Simulation summary

InGaNAs in P3m1 / HSE06 / calculated band gap: 0.00 eV
In$_{2}$GeSiO$_{7}$ in Cm, uniaxial strain ∥ [100]: -1.5% / PBE0@PBE / calculated band gap: 5.01 eV
rhombohedral WS$_{2}$, at 3 GPa / LDA / calculated band gap: 0.65 eV [expt.: WS2 (3R, R3m) at ambient pressure: optical gap = 2.07 eV]
Ba$_{2}$SrTi$_{3}$O$_{9}$ (barium strontium titanium oxide) in Cmmm, ε$_{biax}$ = +1% in the (001) plane / PBEsol / calculated band gap: 1.73 eV
LiNiZn$_{2}$ intermetallic in Fm$\bar{3}$m / PW91 / calculated band gap: 0.00 eV
Ba3B2P4 in P212121 / PBE0@PBE / calculated band gap: 2.87 eV
Ga$_{2}$AlN$_{3}$ (gallium aluminum nitride) in P6$_{3}$mc / HSE06@PBE / calculated band gap: 3.84 eV [expt.: Ga2AlN3 (alloy, P63mc): band gap = 4.09 eV (film, photoluminescence peak)]
Li$_{2}$HfWO$_{6}$ (lithium hafnium tungsten oxide) in R3, uniaxial strain ∥ [0001]: -3% / HSE06@PBE / calculated band gap: 4.93 eV
NbSn$_{3}$S$_{8}$ (niobium tin sulfide) in P$\bar{6}$m2 / LDA / calculated band gap: 0.00 eV
Ta3S5Te, sheet, +2% biaxial strain in its plane / LDA / calculated band gap: 0.00 eV
Ga$_{4}$B$_{3}$P$_{7}$ in Cm, uniaxial strain ∥ [001]: +1.5% / PBEsol / calculated band gap: 0.62 eV
CsAsF$_{6}$ in R$\bar{3}$ / PBE0 / calculated band gap: 8.22 eV